rhombohedral yttrium monoaluminate in R-3c, (11-20)-oriented surface, 10.6 Å film / r2SCAN / electron affinity 2.0 eV
Sb2S3 in Pnma, sheet, 1 layer / PBE+D3 / electron affinity 4.0 eV
LiGaSe2, (11-20) film, about 8 Å thick (on the ordered crystal's own axes), with Te for the outermost Se / r2SCAN+D4 / electron affinity 4.3 eV
trigonal Cd2ZnTe3 in P3m1, (11-20)-oriented surface, 4.6 Å film / rev-vdW-DF2 / electron affinity 3.7 eV
chalcostibite copper antimony disulphide in Pnma, (100)-oriented surface, 15.0 Å film / PBEsol / electron affinity 4.9 eV; vs expt.: CuSbS2 (Pnma): electron affinity 3.43 eV (XPS)
2H-tin(IV) sulfide, freestanding sheet, 1 layer / HSE06 / electron affinity 5.0 eV; vs expt.: SnS2 (P-3m1): electron affinity 4.2 eV
aluminium nitride, (11-20) slab, about 8 Å thick, with In for the outermost Al / PBEsol / electron affinity 4.1 eV
tungsten disulphide, neutral antisite W on the S sublattice (W_S) in a sheet, 36-atom cell / LDA (remark: doubtful) / electron affinity 4.8 eV
zinc gallium sulfide, (101) slab, about 9 Å thick (on the ordered crystal's own axes), with Te for the outermost S / PBE / electron affinity 3.8 eV
rhombohedral Al5P2As3 in R3m, (11-20)-oriented surface, 6.0 Å film / PBE+D4 / electron affinity 5.0 eV
wurtzite GaAs in P63mc, (10-10) surface, 13.8 Å film / PBEsol / electron affinity 4.1 eV; vs expt.: GaAs (F-43m): electron affinity 4.07 eV (300 K)
WSSe in P-3m1, sheet, 3 layers / PBE (remark: doubtful) / electron affinity 4.3 eV
SrF2 in Pnma, (010) surface, 5.7 Å film / PBEsol / electron affinity 1.2 eV
indium(III) phosphide, (110)-oriented surface, 12.6 Å film / PBEsol / electron affinity 4.2 eV; vs expt.: electron affinity 4.4 eV ((110) face, derived from the photoelectric threshold)
CrCdSTe in P3m1, (11-20) surface, 3.8 Å film / PBE / electron affinity 4.2 eV
Li2CrO3 in Cc, (010) surface, 8.4 Å film / PBE / electron affinity 4.7 eV
BeSnAs2 in R3m, (11-20) surface, 8.0 Å film / HSE06 / electron affinity 4.3 eV
alpha-cristobalite SiO2 in P41212, (001) surface, 10.7 Å film / HSE06 / electron affinity 4.0 eV; vs expt.: SiO2 (amorphous): electron affinity 0.9 eV (300 K, approximate)
Sb8TeS11, freestanding sheet / LDA (remark: doubtful) / electron affinity 4.5 eV
2H-SiC in P63mc, (10-10) surface, 13.3 Å film, hydrogen-capped / MS2 / electron affinity 2.2 eV
C in Fd-3m, (110) surface, 16.4 Å film, hydrogen-capped / rSCAN / electron affinity 0.7 eV
orthorhombic Zn5S4Se in Imm2, (100)-oriented surface, 7.7 Å film / LDA / electron affinity 3.8 eV
rhombohedral CdZn4Se3Te2 in R3m, (11-20)-oriented surface, 8.3 Å film / optB88-vdW / electron affinity 3.7 eV
CsRbSnBr6 in F-43m, (110) surface, 15.7 Å film / PBE / electron affinity 5.1 eV